NaLiRaSnSe4 (space group I-4) by DFT-r2SCAN => volume 30 Å³ per atom
trigonal InGa5Bi6 (space group P3m1, No. 156) by r²SCAN+D3(BJ)+SOC => volume 33 Å³ per atom
fluorite-type chromium dioxide (space group Fm-3m, No. 225) by GAM => volume 9 Å³ per atom [experimental value: CrO2 (P42/mnm): volume 9.50 Å³/atom (diffraction)]
trigonal Ga7AlN5As3 (space group P3m1, No. 156) by SOGGA => volume 15 Å³ per atom
orthorhombic Ga5N3O3 (space group Pmm2, No. 25) by r²SCAN+D3(BJ) => volume 12 Å³ per atom
trigonal Al3P2As (space group P3m1, No. 156), biaxial ε∥ = +1.5%, (0001) plane by GFN1-xTB (tight binding) => volume 22 Å³ per atom
rhombohedral TiSn3S8 (space group R-3m, No. 166) by DFT-PBEsol => volume 22 Å³ per atom
tetragonal Sr4Au2N (space group I4/mmm, No. 139) by DFT-r2SCAN => volume 29 Å³ per atom
monoclinic Sr2CaIn3Bi6 (space group C2/m, No. 12) by DFT-PBEsol => volume 29 Å³ per atom
Mg2PbSnS4 (space group Pmm2) by DFT-HSE06 => volume 22 Å³ per atom
monoclinic IrRh3Cu (space group Cm, No. 8) by DFT (LDA) => volume 13 Å³ per atom
rhombohedral Ge4As7N (space group R3, No. 146) by PET-OMat-S (machine-learned potential) => volume 20 Å³ per atom
rhombohedral CdAlSbSe (space group R3m, No. 160) by SevenNet-l3i5 (machine-learned potential) => volume 30 Å³ per atom
tetragonal IrRhPt10 (space group I4/mmm, No. 139) by DFT-r2SCAN => volume 15 Å³ per atom
orthorhombic Sc2ZrN (space group Immm, No. 71) by PET-OMAD-S (machine-learned potential) => volume 18 Å³ per atom
orthorhombic ZrTiPbO2 (space group Cmcm, No. 63) by DFT-r2SCAN (remark: doubtful) => volume 16 Å³ per atom